Calculated properties

Within HSE06 hybrid DFT, orthorhombic Cs2ZrO3 [Cmcm, #63] is found to have a volume of 22 Å^3/atom.
double perovskite Sr2CaWO6 [P21/c, #14] was studied in HSE06 hybrid DFT, where its calculated bandgap equals 4.7 eV. Measurements on it find a band gap of 3.51 eV (double perovskite, powder, optical gap quoted from earlier work).
Within HSE06 hybrid DFT, orthorhombic Y2TeSe2 [Pnma, #62] is found to have a calculated min. direct gap of 0.97 eV and a calculated band-gap energy (incl. SOC) of 0.81 eV.
The (001) surface of monoclinic Bi4InS7 [Cm, #8] was studied in r2SCAN meta-GGA, where its r2SCAN-calculated energy of nondissociative adsorption of H2O equals -0.42 eV.
Within r2SCANh, cubic WSi15C16 [I-43m, #217] is found to have a calculated density of 3.93 g/cm³ and an energy relative to competing phases of 134 meV per atom.
Within a Pourbaix diagram (r2SCAN, with tabulated energies of ions and oxides), triclinic Zr48CrSi15 [P1, #1] (pH: 7) is found to have a Gibbs free energy relative to the stable Pourbaix phases at 1.23 V and pH 7 of 9.80 eV per atom, a proportion of atoms other than O and H forming aqueous or gaseous species at 1.23 V and pH 7 of 2 % and a volume of O-bearing solid corrosion products normalized to the volume of material consumed (pH 7, 1.23 V) of 1.6.
The (001) surface of orthorhombic Cs2InCl5 [Pnma, #62] (slab: large) was studied in the study of adsorption in HSE06+D4 (starting from r2SCAN+rVV10's structures), where its CO adsorption energy (HSE06+D4) equals -0.18 eV.
tetragonal Pr5Si4 [P41212, #92] was studied in r2SCAN meta-GGA, where its mean E_vac for a set of vacancies equals 1.14 eV.
elpasolite Cs2NaSbCl6 was studied in r2SCAN+rVV10, where its net magnetic moment μ equals 0.0 μB/atom.
natisite-type Li2VSiO5 was studied in r2SCANh, where its calculated min. direct gap equals 3.22 eV, its calculated density equals 3.23 g/cm³ and its energy relative to competing phases equals -8 meV per atom.
Within r2SCAN meta-GGA, orthorhombic Y20MnSi11 [Amm2, #38] is found to have a calculated density of 4.46 g/cm³, an energy relative to competing phases of 24 meV per atom, an energy of cohesion of 4.98 eV per atom and a N(E_F) of 0.49 per eV per atom.
Within the study of doping limits (r2SCAN, against HSE06's band edges), cubic La3Ga5O12 [Ia-3d, #230] is found to have a depth of the n-type pinning level below the bottom of the conduction band of 0.09 eV and a p-type pinning energy relative to the VBM of 0.98 eV.
triclinic K8Ag8Bi7ScCl40 [P-1, #2] was studied in HSEsol, where its volume equals 31 Å^3/atom.
Pr(OH)3 [P63/m] was studied in r2SCAN meta-GGA (remark: 4f moments left out), where its net magnetic moment μ equals 0.0 μB/atom.
Within HSE06 hybrid DFT, Gd3CuO6 [P-1] is found to have a calculated min. direct gap of 2.50 eV and a calculated band-gap energy (incl. SOC) of 2.15 eV.
Within r2SCAN+U, the (021) surface of NiMnV4O12 [P-1] is found to have a surface formation energy of 0.8 J/m^2.
Within r2SCAN meta-GGA, monoclinic Sr4AlSn5O16 [Cm, #8] is found to have a formation energy per atom of -2.3 eV per atom.
orthorhombic Cs2HfO3 [Cmc21, #36] was studied in r2SCAN meta-GGA, where its bulk modulus K equals 34 GPa.
Within HSE06 hybrid DFT, SnGeO4 [I41md] (remark: or more) is found to have a minimum vertical separation between the two lowest conduction bands near the CBM (HSE06) of 3 eV.
Within r2SCAN meta-GGA, tetragonal Fe5Al2Ge [I4/mmm, #139] is found to have a shear elastic modulus of 72 GPa and a Young's modulus of 186 GPa.
ScSnH [Cmcm] was studied in r2SCAN meta-GGA, where its volume equals 16 Å^3/atom.
trigonal Ga2SiTe [P-3m1, #164] was studied in r2SCAN+rVV10, where its formation energy per atom equals -0.1 eV per atom.
Within r2SCAN meta-GGA, orthorhombic CdCrO4 [Cmcm, #63] is found to have a formation energy per atom of -1.7 eV per atom.
Within r2SCAN meta-GGA, Tb3Ir3Ga8 [Immm] is found to have a bulk modulus K of 111 GPa.